Calculated properties

compound	space group	method	isotropic shear modulus [GPa]	isotropic Young's modulus [GPa]	isotropic Poisson's ratio	elastic constant C11 [GPa]	elastic constant C12 [GPa]	elastic constant C13 [GPa]	lab value
C15 CaAl2	Fd-3m	r2SCAN+D4	46.7	112	0.199	126	30.2	30.2	Young's modulus 85.5 GPa (nanoindentation), C11 97 GPa